Calculations on Mo₂Se₃Te (P3m1) (-1.5% uniaxial deformation along [11-20]) with LDA yield a theoretical band gap of 0.56 eV. Measurements on Mo2Se3Te (alloy, P63/mmc) find an optical gap of 1.42 eV (1 layer, photoluminescence peak).
Calculations on AlBAs₂ (R3m) (in the AlBP₂ lattice) with LDA yield a theoretical band gap of 0.00 eV.